First-principles data

compound & space group & measured & method & remark & bulk modulus [GPa] \\
\hline
PdPt3Te8 & No. 148 & - & DFT-LDA & doubtful: differences from other cells or methods may come from unequal k-meshes, smearings or other settings & 109 \\
Ca3Pd4Sn2 & No. 12 & - & SevenNet-l3i5 (machine-learned potential) & - & 63 \\
Y5HfP6 & No. 12 & - & MACE-MPA-0 (machine-learned potential) & - & 99 \\
Sc3C & No. 71 & - & DFT (PBEsol) & doubtful: it relaxed to a cell whose proportions differ from the given one's by over 8% & 77 \\
Zn3TeS2 & No. 36 & - & Stillinger-Weber (force field) & - & 86 \\
MgTe & No. 136 & - & PET-MAD-S 1.6+D3(BJ) (machine-learned potential) & doubtful: the cell is unstable against strain in DFT & 34 \\
Zr3Ga7 & No. 12 & - & PET-OMat-S (machine-learned potential) & - & 93 \\
WSiC2 & No. 160 & - & DFT (PBEsol) & - & 233 \\
Ca2RhPd3Ge4 & P-4m2 & - & optB88-vdW & - & 93 \\
FeNi5 & No. 123 & - & PET-OMat-S (machine-learned potential) & - & 184 \\
WPt8 & I4/mmm & - & PET-OMAD-S (machine-learned potential) & - & 271 \\
Sc2HfIn & P4/mmm & - & DFT (PBEsol) & - & 80 \\
Sr2GaSiN & P21/m & - & PET-OMat-S (machine-learned potential) & - & 50 \\
Y2TaNbN4O2 & No. 6 & - & MACE-MPA-0 (machine-learned potential) & - & 116 \\
Cu2Ga2Se3Te & No. 5 & - & PET-OMAD-S+D3(BJ) (machine-learned potential) & - & 70 \\
Ru2Co2CuAl5 & No. 123 & - & DFT (PBEsol) & - & 185 \\
MoRh4 & I4/m & - & SevenNet-l3i5 (machine-learned potential) & - & 255 \\
AgAlSTe & No. 9 & - & r2SCAN meta-GGA & - & 56 \\
zincblende MgSe & - & MgSe (Fm-3m): bulk modulus 62.8 GPa (powder, energy-dispersive X-ray diffraction under pressure) & AFQMC & - & 53 \\
Ti6WCo5 & No. 71 & - & MACE-MPA-0 (machine-learned potential) & - & 179 \\
Ru2CuAl3 & No. 123 & - & PET-MAD-S 1.6 (machine-learned potential) & - & 168 \\
LaCo2SiN & No. 63 & - & DFT (PBEsol) & - & 170 \\
Ca3Nb3Ir6Al2Zn & No. 22 & - & MACE-MPA-0 (machine-learned potential) & - & 105 \\
ScZr5N6 & No. 12 & - & DFT (PBEsol) & - & 261 \\